PBE gives trigonal TiMoN₂ (P3̄m1) an energy of formation of -0.92 eV/atom.

TPSS predicts that tetragonal TiReFeNi (P4mm) (remark: doubtful: it includes the strain energy of another functional's geometry) has an energy of formation of 0.00 eV/atom.

PBEsol predicts that orthorhombic Sn₂RuTaO₆ (Pmm2) has an energy of formation of -1.65 eV/atom.

PBEsol predicts that monoclinic Cd₃Zn₃S₅Se (Cm) has an energy of formation of -0.67 eV/atom.

Experimentally, Ni2In3 (P-3m1) has a formation enthalpy of -103.6 kJ/mol, or -0.2147 eV/atom (298.15 K, experimental value quoted from Schmid). PBE gives Ni2In3 (P-3m1) an energy of formation of -0.17 eV/atom.

MACE-MPA-0 (machine-learned potential) predicts that trigonal PtCoSi (P3m1) has an energy of formation of -0.44 eV/atom.

LAK predicts that monoclinic CaMgNH (C2) (remark: doubtful: it includes the strain energy of another functional's geometry) has an energy of formation of -0.77 eV/atom.

PBEsol gives rhombohedral In₂Ga₅P₇ (R3m) an energy of formation of -0.32 eV/atom.

PBEsol predicts that rhombohedral Cd₂Mg₃Se₃Te₂ (R3m) has an energy of formation of -0.81 eV/atom.

LDA gives SrAl2HfO6 (P-3m1) (remark: doubtful: it includes the strain energy of another functional's geometry) an energy of formation of -3.28 eV/atom.

PBEsol predicts that a sheet of Bi₂InSbTe₆ has an energy of formation of -0.16 eV/atom.

PBE+D4 predicts that orthorhombic ordered Al₀.₅Ga₀.₅N (Amm2) (remark: doubtful: it includes the strain energy of another functional's geometry) has an energy of formation of -0.62 eV/atom.

PBEsol predicts that monoclinic HfGeN₂ (C2/m) has an energy of formation of -0.76 eV/atom.

PBE gives Ca2CuSbO4 (P4/mmm) an energy of formation of -1.65 eV/atom.

PBE gives monoclinic IrCo₂PtSi₄ (Pm) (remark: doubtful: it includes the strain energy of another functional's geometry) an energy of formation of -0.55 eV/atom.

r2SCAN gives tetragonal Hf₃GeO₈ (P4̄m2) (remark: doubtful: it includes the strain energy of another functional's geometry) an energy of formation of -3.22 eV/atom.